Computed values

Within r2SCAN, A15 BiNb3 is found to have a density of states within about 0.4 eV of the Fermi level of 0.510 states/eV per atom, a shear modulus (Hill average) of 71.96 GPa, a Young's modulus (Hill average) of 188.9 GPa, an elastic constant C11 of 307.6 GPa, an elastic constant C12 of 98.15 GPa and an elastic constant C44 of 55.76 GPa.
Neutral Mg on the In site (Mg_In) in monoclinic In2Mg (space group C2/m) (27-atom supercell) was studied in r2SCAN+rVV10, where its density of states within about 0.4 eV of the Fermi level equals 0.383 states/eV per atom.
Within PBE, B substituting for C (B_C) (site 1 of 3) in monoclinic Nb3Hf3C5 (space group Cm) (dopant: B, 6.67%) is found to have a density of states within about 0.4 eV of the Fermi level of 0.313 states/eV per atom.
Cr substituting for Mn (Cr_Mn) in cubic MnS (space group Fm-3m) (dopant: Cr, 25%) was studied in PBE (remark: not the ground state), where its density of states within about 0.4 eV of the Fermi level equals 0.629 states/eV per atom, its spin polarisation near the Fermi level equals -4.95 %, its net spin moment of the cell equals 16.21 μB and its largest spin moment on one atom equals 3.866 μB.
Within PBEsol, neutral Co on the Al site (Co_Al) (site 4 of 6) in trigonal Al6Pt3Co (space group P3m1) (30-atom supercell) is found to have a density of states within about 0.4 eV of the Fermi level of 0.457 states/eV per atom, a spin polarisation near the Fermi level of -16.40 %, a net spin moment of the cell of 1.948 μB and a largest spin moment on one atom of 1.695 μB.
Within PBEsol, TiPdAlAs (space group Pmn21) is found to have a density of states within about 0.4 eV of the Fermi level of 0.741 states/eV per atom.
N substituting for C (N_C) (next to 6 Zr) in rhombohedral WZr2Hf2C5 (space group R-3m) (dopant: N, 20%) was studied in r2SCAN, where its density of states within about 0.4 eV of the Fermi level equals 0.244 states/eV per atom.
Hf2CSi (space group Imm2) was studied in WC, where its density of states within about 0.4 eV of the Fermi level equals 0.655 states/eV per atom.
O substituting for N (O_N) (next to 1 Hf and 5 Ti) in orthorhombic Ti3HfN4 (space group Cmmm) (dopant: O, 25%) was studied in RPBE, where its density of states within about 0.4 eV of the Fermi level equals 0.377 states/eV per atom.
Within PBE+D3(BJ), Bi substituting for Te (2-fold site) in Sb2STe2 (space group C2/m) (12.5% Bi) is found to have a density of states within about 0.4 eV of the Fermi level of 0.181 states/eV per atom.
Within PBEsol, Li substituting for Ag (Li_Ag) in tetragonal AgZnPt2 (space group P4/mmm) (on 1 of 8 sublattice sites) is found to have a density of states within about 0.4 eV of the Fermi level of 0.448 states/eV per atom.
Within PBE, Pb substituting for Al (Pb_Al) (next to 6 Al, 1 Cu and 4 Pt) in trigonal Al3CuPt (space group P-3m1) (on 1 of 18 sublattice sites) is found to have a density of states within about 0.4 eV of the Fermi level of 0.233 states/eV per atom.
tetragonal SnKO3 (space group P4mm) was studied in PBE (remark: doubtful), where its density of states within about 0.4 eV of the Fermi level equals 0.757 states/eV per atom.
hexagonal VMoS4 (space group P-6m2) was studied in LDA, where its density of states within about 0.4 eV of the Fermi level equals 0.376 states/eV per atom, its spin polarisation near the Fermi level equals -8.34 % and its largest spin moment on one atom equals 0.395 μB.
Within PBEsol, Sb substituting for Nb (Sb_Nb) in tetragonal NbSi2C3 (space group I-4m2) (on 1 of 5 sublattice sites) is found to have a density of states within about 0.4 eV of the Fermi level of 0.276 states/eV per atom.
CaF2-type Ga2Pt was studied in PBEsol (remark: doubtful), where its density of states within about 0.4 eV of the Fermi level equals 0.439 states/eV per atom.
Within PBEsol, Cu substituting for Ag (Cu_Ag) in tetragonal Al2AgCo (space group P4/mmm) (at a (001) biaxial strain of -3% (ordered structure's axes), site fraction 1/8) is found to have a density of states within about 0.4 eV of the Fermi level of 0.406 states/eV per atom, a spin polarisation near the Fermi level of 8.66 %, a net spin moment of the cell of 3.114 μB and a largest spin moment on one atom of 0.380 μB.
Within LDA, In substituting for Ge (In_Ge) (next to 6 Se) in trigonal GeSSe (space group P-3m1) (dopant: In, 12.5%) is found to have a density of states within about 0.4 eV of the Fermi level of 0.246 states/eV per atom.
rhombohedral TiCoO3 (space group R-3) was studied in PBEsol, where its density of states within about 0.4 eV of the Fermi level equals 0.517 states/eV per atom, its spin polarisation near the Fermi level equals -98.72 % and its largest spin moment on one atom equals 2.493 μB. As measured, it has an ordered moment of 3.08 μB (ilmenite, for Co, 1.5 K, neutron powder diffraction).
Within r2SCAN, Ru substituting for Fe in SrFe4Sb12 (space group Im-3) (25% Ru) (remark: doubtful) is found to have a density of states within about 0.4 eV of the Fermi level of 0.333 states/eV per atom and a spin polarisation near the Fermi level of -74.71 %.
Within PBEsol, hexagonal Al2LaBaSi2 (space group P6/mmm) is found to have a density of states within about 0.4 eV of the Fermi level of 0.534 states/eV per atom.
W substituting for Mo (W_Mo) in hexagonal NbMoTe4 (space group P-6m2) (on 1 of 4 sublattice sites) was studied in LDA, where its density of states within about 0.4 eV of the Fermi level equals 0.450 states/eV per atom.
Within vdW-DF, Li4MgHg2Ge (space group R3m) is found to have a density of states within about 0.4 eV of the Fermi level of 0.236 states/eV per atom.
Within PBE, trigonal W3NbS4Se4 (space group P3m1) is found to have a density of states within about 0.4 eV of the Fermi level of 0.207 states/eV per atom.